DFT results

When rutile titania (biaxial ε∥ = -0.5%, (001) plane) is calculated with DFT-PBEsol, the V/N is 10 Å3/atom. As measured, unstrained TiO2 (P42/mnm) has a volume of 10.40 Å³/atom (diffraction).
We ran AM05 on TaNbRu5Co (Pmm2) and found that its calculated bandgap is 0.0 eV.